First-principles data

1. wurtzite beryllium telluride: PBE (remark: doubtful: the cell isn't fully relaxed) stiffness matrix element C33 220.8 GPa, stiffness matrix element C44 29.24 GPa
2. rhombohedral perovskite lanthanum chromium oxide: PBE (remark: not the ground state) cell volume per atom 12 Å³/atom; vs expt.: volume 11.79 Å³/atom (diffraction)
3. indium(III) phosphide, +0.8% uniaxial strain along [001]: PBE+D3(BJ) (remark: without LO-TO splitting) maximum zone-center phonon frequency (no LO-TO splitting) 296 1/cm; vs expt.: unstrained InP (zinc blende, F-43m): highest zone-centre phonon 305 cm⁻¹ (single crystal, 300 K, Raman scattering)
4. ordered GaTe$_{0.5}$Se$_{0.5}$, 2D sheet: HSE06 (remark: doubtful) E$_{vac}$ − E$_{VBM}$ 5.7 eV
5. PtInAl (space group F-43m), +2.4% biaxial strain in the (001) plane: PBE cell volume per atom 21 Å³/atom
6. ordered GaP$_{0.5}$As$_{0.5}$ (space group F-43m): LDA calculated band gap E$_g$ 1.0 eV; vs expt.: GaP0.5As0.5 (alloy, F-43m): band gap 2.0 eV (300 K)
7. cubic perovskite LAO: GW (G0W0 from PBE) calculated band gap E$_g$ 4.7 eV; vs expt.: LaAlO3 (R-3c): band gap 5.6 eV (single crystal, optical measurement)
8. TiSiN2O (space group Cc), at 4 GPa: MS2 cell volume per atom 13 Å³/atom
9. Ta$_2$NbMoSe$_8$ (space group P3m1): LDA (remark: doubtful) DOS within ~0.4 eV of E$_F$ 0.524 states/eV per atom
10. ScZrMo$_4$ (space group F-43m), at 10 GPa: PBEsol cell volume per atom 17 Å³/atom
11. MgPbO2 (space group P4mm): LDA directional harmonic mean hole mass ⟨1/m$_h$*⟩⁻¹ 1.302 m0
12. tungsten disulphide, 2D sheet, -0.5% uniaxial strain along a shortest lattice vector: GFN1-xTB (tight binding) frequency of the lowest Γ-point optical mode (negative values denote imaginary frequencies) 308.3 1/cm
13. GaScBN3 (space group P3m1), on the lattice of GaAlBN3: B3LYP calculated band gap E$_g$ 4.4 eV
14. wurtzite InSb (space group P63mc): PBEsol cell volume per atom 35 Å³/atom; vs expt.: InSb (F-43m): volume 33.85 Å³/atom (diffraction)
15. In$_2$STe$_2$ (space group R3m): PBE+D3(BJ) cell volume per atom 27 Å³/atom
16. PdTe2 (space group P-3m1): PBEsol DOS within ~0.2 eV of E$_F$ 0.488 states/eV per atom, Fermi velocity averaged over the Fermi surface 6.800 10⁵ m/s
17. ordered In$_{0.2}$Al$_{0.8}$Sb (space group R3m), at 1 GPa: r²SCAN cell volume per atom 30 Å³/atom
18. CsCl-type lithium chloride: WC calculated lowest direct bandgap 5.072 eV; vs expt.: LiCl (NaCl structure, Fm-3m): band gap 9.5 eV (approximate value)
19. Ag2PtF6 (space group P-3m1): r²SCAN electron effective mass 1.30 m0
20. Co$_3$Cu (space group Cmmm): PET-OMat-S (machine-learned potential) enthalpy of formation 0.1 eV per atom
21. ordered Ge$_{0.375}$Si$_{0.625}$ (space group Amm2): CHGNet 0.3.0 (machine-learned potential) frequency of the lowest Γ-point optical mode (negative values denote imaginary frequencies) 48.51 1/cm
22. ordered InP$_{0.5}$Sb$_{0.5}$ (space group R3m): SevenNet-l3i5 (machine-learned potential) B$_0$ 43 GPa
23. Co$_5$SbO$_{12}$ (space group C2/m): PBE+D3(BJ) shortest Sb–neighbor distance in the first coordination shell 2.014 angstrom, distance from antimony to the furthest atom in its first coordination sphere 2.014 angstrom
24. In$_5$YN$_6$ (space group P31m): r²SCAN cell volume per atom 16 Å³/atom
25. SnMgO2 (space group Pm), at 1.5 GPa: HSE06 calculated band gap E$_g$ 1.5 eV
26. Ru$_3$Pt (space group Pm-3m): PBEsol DOS within ~0.2 eV of E$_F$ 0.998 states/eV per atom, Fermi velocity averaged over the Fermi surface 5.884 10⁵ m/s, G$_{VRH}$ 208.9 GPa, modulus of elasticity (Hill average) 519.1 GPa, stiffness matrix element C11 542.9 GPa, stiffness matrix element C44 254.9 GPa
27. MgLaYO$_4$ (space group I4mm): PBEsol (remark: doubtful) directional harmonic mean hole mass ⟨1/m$_h$*⟩⁻¹ 1.650 m0
28. AuCu$_3$O$_2$ (space group R-3m): PBEsol (remark: doubtful: the gap is so narrow that the bands may be crossed or inverted) calculated lowest direct bandgap 0.146 eV
29. ordered LiTa$_{0.5}$Nb$_{0.5}$O$_3$ (space group C2/m): MACE-MPA-0 (machine-learned potential) highest Γ-point phonon frequency of the simulation cell 743.9 1/cm, configurational energy (C2 ordering taken as zero) 0.336 meV per atom
30. Zr$_3$S$_2$Se$_2$Te$_2$ (space group C2/m): rev-vdW-DF2 cell volume per atom 27 Å³/atom
31. BaAl$_2$HfO$_6$ (space group P4/mmm): PBEsol calculated density 7.497 g/cm³, mean nearest-neighbor separation 1.989 angstrom, lattice constant a 3.727 angstrom, c lattice constant 7.427 angstrom, average distance from the Ba site to its 12 nearest neighbors 2.774 angstrom
32. fluorite-type cobalt disilicide: vdW-DF DOS within ~0.2 eV of E$_F$ 0.384 states/eV per atom, Fermi velocity averaged over the Fermi surface 6.962 10⁵ m/s